LiLaSnP2 in Pmmm, orthorhombic, neutral vacant phosphorus site (Va_P), 30-atom supercell, referenced to the pure elements / DFT (PBEsol) / formation energy E_f: 1.1 eV
HfZr2TiN4 in I4/mmm, tetragonal / DFT (PBEsol) / density of states within about 0.4 eV of the Fermi energy: 0.369 states/eV per atom
In (indium) in I-43d, cubic, (001) surface, 7.3 Å thin film / r2SCAN meta-GGA / calculated bandgap energy: 0.0 eV; vs measured: bulk In (phase not stated): band gap 0 eV (a metal, no gap)
CdMnCl4 in P2/m, monoclinic, 2D sheet, 1L nanosheet / DFT-LDA / largest on-site spin moment: 4.301 μ_B
ordered Si0.875Ge0.125 in P-43m, cubic, germanium-site arsenic (As_Ge), substitution level 1/4 / PET-OMat-S (machine-learned potential) / substitutional energy: 0.2 eV
MgCd2Zn3O6 in Pm / MACE-MPA-0 (machine-learned potential) / average volume per atom: 12 Å^3/atom
ordered Sn0.1Si0.4Ge0.5 in Cm, monoclinic, neutral vacant germanium site (Va_Ge) (site 3 of 5), periodic cell with 30 atoms / rev-vdW-DF2 / density of states within about 0.4 eV of the Fermi energy: 0.207 states/eV per atom
Mg2Zn5O7 in R3m, rhombohedral, zinc-site copper (Cu_Zn) (site 5 of 5), substitution level 1/15 / r2SCAN meta-GGA / lattice constant a: 3.222 angstrom / c-axis lattice parameter: 55.16 angstrom / average of the 4 shortest interatomic distances from the doping site: 1.982 angstrom / change in average atomic volume: -0.076 %
Ga2O3 (gallium(III) oxide) in R-3, rhombohedral / PW91 (remark: doubtful: it includes the strain energy of another functional's geometry) / ΔEf: -1.8 eV atom⁻¹; vs measured: Ga2O3 (C2/m): formation enthalpy -1083.5 kJ/mol (298 K)
ordered Sn0.5Si0.5O2 in P2, monoclinic, neutral vacant tin site (Va_Sn) (site 1 of 2), 36-atom supercell, referenced to the pure elements / DFT (PBEsol) / formation energy E_f: 8.3 eV
In2Ga6Te3Se5 in P3m1, trigonal, gallium-site tin (Sn_Ga) (site 1 of 6), 5.56% Sn-doped / PBE+D3(BJ) (remark: doubtful) / net spin magnetization integrated over the cell: 0.332 μ_B / largest on-site spin moment: 0.039 μ_B
In2SeS in P63mc, sheet, 1 layer / PBE+D3(BJ) / calculated bandgap energy: 1.7 eV
mohite (dicopper tin trisulfide), (010) surface, 11.4 Å thin film / HSE06 hybrid DFT / ionization potential: 5.6 eV; vs measured: Cu2SnS3 (Cc): ionisation energy 5.18 eV (powder, photoemission yield spectroscopy)
ZrSiS (zirconium silicon sulfide) in P4/nmm, tetragonal, (100) surface, 5.3 Å thin film / HSE06 hybrid DFT / WF: 4.3 eV
wurtzite Si0.5Ge0.5 in P63mc, hexagonal / DFT (PBEsol) / lattice constant a: 3.913 angstrom / c-axis lattice parameter: 6.461 angstrom
normal spinel magnesium orthotitanate, neutral magnesium-on-titanium antisite defect (Mg_Ti), periodic cell with 28 atoms / PW91 / net spin magnetization integrated over the cell: 2 μ_B / largest on-site spin moment: 0.236 μ_B
ZrTa2HfN2 in P4mm, tetragonal, neutral hafnium self-interstitial (Hf_i), periodic cell with 24 atoms / DFT (PBEsol) / density of states within about 0.4 eV of the Fermi energy: 0.610 states/eV per atom
zinc-blende BP in F-43m, Hg substituting for B, 1 in 27 / HSE06 hybrid DFT / calculated largest Eg near the Fermi energy: 1.075 eV / calculated HOMO-LUMO gap: 0.000 eV; vs measured: undoped BP (F-43m): band gap 2.0 eV (298 K)
InGaAlP3 in P3m1, trigonal, (11-20) surface, 7.9 Å thin film / PET-MAD-S 1.6 (machine-learned potential) / γ_surf: 0.8 J m-2
PbSiGe18 in Pm, monoclinic / PET-MAD-S 1.6 (machine-learned potential) / average volume per atom: 24 Å^3/atom
ordered Sc0.8In0.2N in I4/mmm, tetragonal / PET-OMat-S+D3(BJ) (machine-learned potential) / elastic modulus C44: 137.3 GPa
YGaAl2N4 in P3m1, trigonal, neutral interstitial oxygen (O_i), 32-atom supercell, referenced to the pure elements / DFT-LDA (remark: doubtful: it includes the strain energy of another functional's geometry) / formation energy E_f: -1.5 eV
K2Na2H4SeS3 in Cm / DFT (PBE) / electron effective mass: 0.36 m0
In2GaAlN4 in Cm, (010) surface, 5.0 Å film / BLYP / calculated bandgap energy: 0.7 eV